Calculations on YAgS2 in I41md with HSE06 yield a volume of 22 Å³/atom.
Calculations on CaFe2O5 in Pmmn with HSE06 yield a band gap by HSE06 of 2.39 eV.
When BeTe (zinc blende, F-43m) is measured, the smallest direct gap is 4.1 eV (300 K, optical reflection). With HSE06, we obtain for wurtzite BeTe a calculated least direct gap of 3.53 eV.
With r²SCAN, we obtain for Sr2AuP in R-3m a formation energy of -1.0 eV/atom.
Calculations on Sr4FeO5 in Pmmm (double counting: following, kelvin: 1200) with PBEsol+DMFT at 1200 K yield a magnetic ions' share of the states at the poorer edge of the gap by DMFT, taken as 0 if there is no gap or a wide band sets it of 70 %.
Experimentally, LiZnN (F-43m) has a band gap of 1.91 eV (at an unstated temperature). With HSE06, we obtain for LiZnN (lithium zinc nitride) in I$\bar{4}$, tetragonal a calculated band gap of 1.8 eV.
With PBEsol+DMFT at 600 K, paramagnetic, we obtain for RbFeCl3 in C2/c, no. 15 a largest instantaneous local moment along one axis by DMFT of 3.88 μB, a paramagnet's largest lasting local moment along one axis by DMFT of 3.9 μB and a gap of the paramagnet by DMFT of 3.8 eV.
With PBE, we obtain for AlTaO$_{4}$ (aluminum tantalum oxide) in P2/c, monoclinic a formation energy of -2.9 eV/atom.
With r2SCAN+U+rVV10, we obtain for Cs3FeCl4F2 in P4/mmm a formation energy of -2.2 eV/atom.
Calculations on Mg$_{2}$TeO$_{5}$ in C2/c, monoclinic with HSE06 yield a calculated band gap of 4.4 eV.
In the lab, Ca3SiO (Pnma) shows a band gap of 0.87 eV (powder, diffuse reflectance). With r2SCAN+rVV10, we obtain for cubic antiperovskite Ca$_{3}$SiO a calculated band gap of 0.1 eV.
As measured, ZnTe (F-43m) has a formation enthalpy of -28.1 kcal/mol (298 K). Calculations on ZnTe (zinc telluride) in C2/c, monoclinic with PBE yield a formation energy of -0.3 eV/atom.
Calculations on CaMn$_{6}$O$_{12}$ (calcium manganese oxide) in P$\bar{1}$, triclinic with r2SCAN+U (remark: the magnetic order is undecided) yield a largest atomic moment of 3.35 μB, a magnetisation of 0.90 T and a lead of parallel spins over the best other order of 0.0 meV per magnetic atom.
With r2SCAN+rVV10, we obtain for KNb(AsO$_{4}$)$_{2}$ in R$\bar{3}$, rhombohedral a formation energy of -1.9 eV/atom.
Calculations on RbAlSiS4 in I-4 with r²SCAN yield a magnetic moment of 0.0 μB/atom.
With r2SCAN+rVV10, we obtain for NaBaAs (sodium barium arsenide) in P4/nmm, tetragonal a formation energy of -1.1 eV/atom.
With HSE06, we obtain for Al3MoO6 in R-3 a formation energy of -2.8 eV/atom.
With HSEsol, we obtain for NaLiTe in Pnma a calculated least direct gap of 3.22 eV, a density of 3.67 g/cm³ and an energy above competing phases of -23 meV/atom.
Calculations on KGdCu2F8 in I422 with r²SCAN yield a density of 4.74 g/cm³, an energy above competing phases of 20 meV/atom and a cohesive energy of 4.55 eV/atom.
With r²SCAN, we obtain for half-Heusler MnAuSn a volume of 21 Å³/atom.
With r2SCAN+rVV10, we obtain for Cs3K3Gd2Cl12 in P1 (remark: the magnetic order is undecided) a largest atomic moment of 6.94 μB, a magnetisation of 0.24 T and a lead of parallel spins over the best other order of 0.0 meV per magnetic atom.
Calculations on Pd2AgSi in P4/mmm with r²SCAN yield a magnetic moment of 0.0 μB/atom.
With r²SCAN, we obtain for intermetallic GdPt$_{2}$Pb in P6$_{3}$/mmc, hexagonal a volume of 21 Å³/atom.
Calculations on K$_{3}$Hg$_{2}$In$_{3}$O$_{8}$ (potassium mercury indium oxide) in P$\bar{1}$, triclinic with r²SCAN yield a density of 6.54 g/cm³, an energy above competing phases of 5 meV/atom and a cohesive energy of 3.55 eV/atom.
Experimentally, CrOCl (Pmmn) has a density of 3.5 g/cm³. Calculations on CrOCl in Pmmn, orthorhombic with PBE+U yield a density of 3.09 g/cm³.
With r²SCAN, we obtain for La2GaGe2 in Cmcm a volume of 25 Å³/atom.
Calculations on Sr$_{2}$FeWO$_{6}$ (strontium iron tungsten oxide) in C2/m, monoclinic with r2SCAN+U yield a magnetic moment of 0.0 μB/atom.
Calculations on Cr$_{2}$SiO$_{4}$ in Fddd, orthorhombic (double counting: following, kelvin: 600) with PBEsol+DMFT at 600 K, paramagnetic yield a gap of the paramagnet by DMFT of 2.3 eV, a paramagnet's largest lasting local moment along one axis by DMFT of 3.9 μB and a largest instantaneous local moment along one axis by DMFT of 3.93 μB.
With r2SCAN+U+rVV10, we obtain for KNiCl$_{3}$ (potassium nickel chloride) in Pnma, orthorhombic a calculated least direct gap of 2.76 eV.
Calculations on AgCrF$_{5}$ (silver chromium fluoride) in P$\bar{1}$, triclinic with r2SCAN+U yield a volume of 13 Å³/atom.
Calculations on LiTa$_{2}$C$_{3}$ (lithium tantalum carbide) in C2/m, monoclinic with r²SCAN yield a formation energy of -0.1 eV/atom.
In the lab, SmCuP2 (I4/mmm) shows a volume of 17.90 Å³/atom (diffraction). With PBE, we obtain for SmCuP2 in I4/mmm a volume of 18 Å³/atom.